Calculated properties

Formula  Space group  System  Theory  Remark  Result  expt.
monoclinic Pt$_{2}$PdNiSi$_{4}$  Pm, monoclinic  -  PBEsol  -  unit cell dimension a 5.440 angstrom; b 3.509 angstrom; cell length c 5.888 angstrom; D$_{calc}$ 9.861 g/cm³; ⟨d$_{NN}$⟩ 2.371 angstrom; interaxial angle β in the conventional cell 90.25 °  -
monoclinic ordered PtPdGe$_{0.5}$Si$_{1.5}$  Pm, monoclinic  -0.5% biaxial strain in the (001) plane  PBE  -  unit cell dimension a 5.664 angstrom; b 3.570 angstrom; cell length c 6.155 angstrom; D$_{calc}$ 10.14 g/cm³; ⟨d$_{NN}$⟩ 2.449 angstrom; shortest Si–neighbor distance in the first coordination shell 2.410 angstrom  -
InBSb2  R3m  at 4.5 GPa  r2SCAN  -  unit cell dimension a 4.021 angstrom; cell length c 20.96 angstrom; D$_{calc}$ 6.265 g/cm³; ⟨d$_{NN}$⟩ 2.397 angstrom; shortest In–neighbor distance in the first coordination shell 2.681 angstrom; maximum distance from In to its first-shell neighbors 2.746 angstrom  -
trigonal YScAlN$_{3}$  P3m1, trigonal  +2.4% uniaxial strain along [1-100]  LDA  -  unit cell dimension a 3.207 angstrom; cell length c 7.627 angstrom; D$_{calc}$ 5.041 g/cm³; ⟨d$_{NN}$⟩ 2.181 angstrom; shortest Y–neighbor distance in the first coordination shell 2.326 angstrom; maximum distance from Y to its first-shell neighbors 2.351 angstrom  -
tetragonal MoCrNi$_{2}$  P4/mmm, tetragonal  +1.2% biaxial strain in the (001) plane  PBE  doubtful  unit cell dimension a 2.581 angstrom; cell length c 7.410 angstrom; D$_{calc}$ 8.923 g/cm³; ⟨d$_{NN}$⟩ 2.526 angstrom; shortest Mo–neighbor distance in the first coordination shell 2.581 angstrom; maximum distance from Mo to its first-shell neighbors 2.698 angstrom  -
orthorhombic GaAlNP  Pmm2, orthorhombic  -0.75% uniaxial strain along [100]  PBEsol  -  unit cell dimension a 3.462 angstrom; b 3.530 angstrom; cell length c 4.917 angstrom; D$_{calc}$ 3.915 g/cm³; ⟨d$_{NN}$⟩ 2.059 angstrom; shortest Al–neighbor distance in the first coordination shell 1.954 angstrom  -
monoclinic ordered In$_{0.625}$Al$_{0.375}$N  C2/m, monoclinic  -0.5% biaxial strain in the (010) plane  r2SCAN  -  unit cell dimension a 10.89 angstrom; b 6.311 angstrom; cell length c 5.404 angstrom; D$_{calc}$ 7.266 g/cm³; ⟨d$_{NN}$⟩ 2.153 angstrom; shortest N–neighbor distance in the first coordination shell 2.094 angstrom  -
orthorhombic Hf$_{3}$NbO$_{8}$  Pmm2, orthorhombic  -0.75% uniaxial strain along [001]  PBE  -  unit cell dimension a 3.589 angstrom; b 7.168 angstrom; cell length c 5.160 angstrom; D$_{calc}$ 9.461 g/cm³; ⟨d$_{NN}$⟩ 2.054 angstrom; shortest Nb–neighbor distance in the first coordination shell 2.031 angstrom  -
tetragonal Hf$_{2}$ZrNbO$_{8}$  P-4m2, tetragonal  -  PBEsol  -  unit cell dimension a 3.556 angstrom; cell length c 10.19 angstrom; D$_{calc}$ 8.621 g/cm³; ⟨d$_{NN}$⟩ 2.057 angstrom; shortest O–neighbor distance in the first coordination shell 2.039 angstrom; maximum distance from O to its first-shell neighbors 2.602 angstrom  -
rhombohedral LiNbS$_{3}$  R3c, rhombohedral  -4.5% biaxial strain in the (0001) plane  r2SCAN  -  unit cell dimension a 6.015 angstrom; cell length c 17.65 angstrom; D$_{calc}$ 3.531 g/cm³; ⟨d$_{NN}$⟩ 2.324 angstrom; shortest Nb–neighbor distance in the first coordination shell 2.289 angstrom; maximum distance from Nb to its first-shell neighbors 2.289 angstrom  -
orthorhombic Dy$_{6}$Co$_{2}$Ga  Immm, orthorhombic  -  PBE  -  unit cell dimension a 9.239 angstrom; b 9.545 angstrom; cell length c 9.836 angstrom  -
rhombohedral Li$_{2}$TaSbO$_{6}$  R3, rhombohedral  at 3 GPa  PBE  -  unit cell dimension a 5.147 angstrom; cell length c 13.74 angstrom; D$_{calc}$ 6.519 g/cm³; ⟨d$_{NN}$⟩ 1.971 angstrom; shortest Sb–neighbor distance in the first coordination shell 1.974 angstrom; maximum distance from Sb to its first-shell neighbors 2.021 angstrom  -
monoclinic InAl$_{2}$AsSb$_{2}$  Cm, monoclinic  -  r2SCAN  -  unit cell dimension a 14.38 angstrom; b 4.330 angstrom; cell length c 6.132 angstrom; D$_{calc}$ 4.675 g/cm³; ⟨d$_{NN}$⟩ 2.575 angstrom; interaxial angle β in the conventional cell 114.9 °  -
cubic CaNbO$_{3}$  Pm-3m, cubic  at 20 GPa  r2SCAN  -  unit cell dimension a 3.884 angstrom; D$_{calc}$ 5.129 g/cm³; ⟨d$_{NN}$⟩ 2.103 angstrom; Ca-site bond length averaged over the 12 nearest neighbours 2.746 angstrom  -
monoclinic Sr$_{2}$ZrRuO$_{6}$  C2/m, monoclinic  -  PBE  -  unit cell dimension a 9.898 angstrom; b 5.718 angstrom; cell length c 5.759 angstrom; D$_{calc}$ 5.792 g/cm³; ⟨d$_{NN}$⟩ 2.125 angstrom; interaxial angle β in the conventional cell 125.4 °  -
orthorhombic MnCoPdNi  Pmm2, orthorhombic  +1.5% biaxial strain in the (100) plane  PBEsol  -  unit cell dimension a 2.611 angstrom; b 3.613 angstrom; cell length c 5.281 angstrom; D$_{calc}$ 9.301 g/cm³; ⟨d$_{NN}$⟩ 2.486 angstrom; shortest Ni–neighbor distance in the first coordination shell 2.506 angstrom  -
monoclinic MnFe$_{2}$CoB$_{2}$  Cm, monoclinic  -  PBEsol  -  unit cell dimension a 6.987 angstrom; b 4.121 angstrom; cell length c 4.985 angstrom; D$_{calc}$ 8.014 g/cm³; ⟨d$_{NN}$⟩ 2.106 angstrom; interaxial angle β in the conventional cell 134.5 °  -
monoclinic AgCuS$_{2}$  P2$_{1}$/c, monoclinic  -  PBE  -  unit cell dimension a 5.599 angstrom; cell length c 6.089 angstrom; D$_{calc}$ 4.959 g/cm³; ⟨d$_{NN}$⟩ 2.319 angstrom; interaxial angle β in the conventional cell 102.1 °; shortest S–neighbor distance in the first coordination shell 2.273 angstrom  -
tetragonal LiLaMo$_{2}$O$_{8}$  I-4, tetragonal  at 2 GPa  PBEsol  -  unit cell dimension a 5.232 angstrom; cell length c 11.17 angstrom; D$_{calc}$ 5.058 g/cm³; ⟨d$_{NN}$⟩ 1.884 angstrom; shortest O–neighbor distance in the first coordination shell 1.776 angstrom; maximum distance from O to its first-shell neighbors 1.782 angstrom  -
trigonal Hf$_{3}$Ta$_{2}$S$_{6}$Se$_{4}$  P3m1, trigonal  +2.4% biaxial strain in the (0001) plane  PBE+D3(BJ)  -  unit cell dimension a 3.629 angstrom; cell length c 29.11 angstrom; D$_{calc}$ 7.032 g/cm³; ⟨d$_{NN}$⟩ 2.562 angstrom; shortest S–neighbor distance in the first coordination shell 2.514 angstrom; maximum distance from S to its first-shell neighbors 2.533 angstrom  -
orthorhombic Hf$_{4}$CN$_{3}$  Cmmm, orthorhombic  +1% biaxial strain in the (100) plane  r2SCAN  -  unit cell dimension a 6.397 angstrom; b 9.176 angstrom; cell length c 3.242 angstrom; D$_{calc}$ 13.40 g/cm³; ⟨d$_{NN}$⟩ 2.269 angstrom; shortest Hf–neighbor distance in the first coordination shell 2.261 angstrom  -
CdIn2Se4  P-42m  +1% biaxial strain in the (001) plane  r2SCAN  -  unit cell dimension a 5.894 angstrom; cell length c 5.961 angstrom; D$_{calc}$ 5.275 g/cm³; ⟨d$_{NN}$⟩ 2.625 angstrom; shortest Cd–neighbor distance in the first coordination shell 2.663 angstrom; maximum distance from Cd to its first-shell neighbors 2.663 angstrom  unstrained CdIn2Se4 (pseudocubic, P-42m): a = 5.817 Å; unstrained CdIn2Se4 (tetragonal pseudocubic, P-42m): density = 5.54 g/cm³
BiAlO3  R3m  -  PBEsol  -  unit cell dimension a 5.355 angstrom; cell length c 6.703 angstrom; D$_{calc}$ 8.497 g/cm³; ⟨d$_{NN}$⟩ 1.946 angstrom; shortest Bi–neighbor distance in the first coordination shell 2.275 angstrom; maximum distance from Bi to its first-shell neighbors 2.275 angstrom  BiAlO3 (perovskite, R3c): density = 8.201 g/cm³ (from unit-cell volume)
monoclinic In$_{4}$HfGeSi$_{2}$O$_{14}$  Cm, monoclinic  -  r2SCAN  -  unit cell dimension a 10.79 angstrom; b 8.834 angstrom; cell length c 6.613 angstrom; D$_{calc}$ 5.759 g/cm³; ⟨d$_{NN}$⟩ 1.793 angstrom; interaxial angle β in the conventional cell 115.0 °  -
SrRuO3  Pnma  -  r2SCAN  -  unit cell dimension a 5.527 angstrom; b 7.851 angstrom; cell length c 5.567 angstrom; D$_{calc}$ 6.508 g/cm³; ⟨d$_{NN}$⟩ 2.086 angstrom; shortest Ru–neighbor distance in the first coordination shell 1.986 angstrom  a = 5.567, b = 5.53, c = 7.845 Å (orthorhombic perovskite (GdFeO3 type), 300 K, Pbnm setting, x-ray and neutron diffraction, on the paper's own axes), density = 6.484 g/cm³ (orthorhombic)
orthorhombic Ga$_{3}$As$_{2}$Sb  Imm2, orthorhombic  -1.5% biaxial strain in the (001) plane  PBEsol  -  unit cell dimension a 4.051 angstrom; b 12.14 angstrom; cell length c 5.884 angstrom; D$_{calc}$ 5.517 g/cm³; ⟨d$_{NN}$⟩ 2.468 angstrom; shortest Ga–neighbor distance in the first coordination shell 2.442 angstrom  -
rhombohedral barium chromate(V)  R-3m, rhombohedral  -  PBE  -  unit cell dimension a 5.817 angstrom; cell length c 21.59 angstrom; D$_{calc}$ 5.071 g/cm³; ⟨d$_{NN}$⟩ 1.935 angstrom  a = 5.745, c = 21.388 Å (296 K, diffraction), density = 5.25 g/cm³ (hexagonal, 298 K)
rhombohedral Ga$_{5}$AlN$_{6}$  R3, rhombohedral  -  PBE  -  unit cell dimension a 5.547 angstrom; cell length c 15.63 angstrom; D$_{calc}$ 5.495 g/cm³; ⟨d$_{NN}$⟩ 1.941 angstrom  -
Chevrel phase Mo$_{6}$CaS$_{8}$  -  +1.6% uniaxial strain along [0001]  PBEsol  -  unit cell dimension a 8.997 angstrom; cell length c 11.47 angstrom; D$_{calc}$ 5.404 g/cm³; ⟨d$_{NN}$⟩ 2.429 angstrom; shortest Mo–neighbor distance in the first coordination shell 2.389 angstrom; maximum distance from Mo to its first-shell neighbors 2.757 angstrom  unstrained Mo6CaS8 (rhombohedral, R-3): a = 9.19, c = 11.29 Å (hexagonal axes)
tetragonal Ti$_{5}$SiN$_{8}$  I-4, tetragonal  -  PBE  -  unit cell dimension a 7.036 angstrom; cell length c 6.974 angstrom; D$_{calc}$ 3.650 g/cm³; ⟨d$_{NN}$⟩ 1.858 angstrom; shortest Si–neighbor distance in the first coordination shell 1.777 angstrom; maximum distance from Si to its first-shell neighbors 1.777 angstrom  -
monoclinic ordered Hf$_{0.25}$Ti$_{0.75}$O$_{2}$  C2/m, monoclinic  -0.75% uniaxial strain along [001]  PBE  -  unit cell dimension a 9.419 angstrom; b 6.087 angstrom; cell length c 4.672 angstrom; D$_{calc}$ 5.581 g/cm³; ⟨d$_{NN}$⟩ 1.974 angstrom; shortest Ti–neighbor distance in the first coordination shell 1.952 angstrom  -
rhombohedral HfSSe  R3m, rhombohedral  -  rev-vdW-DF2  -  unit cell dimension a 3.579 angstrom; cell length c 18.95 angstrom; D$_{calc}$ 6.862 g/cm³; ⟨d$_{NN}$⟩ 2.605 angstrom  -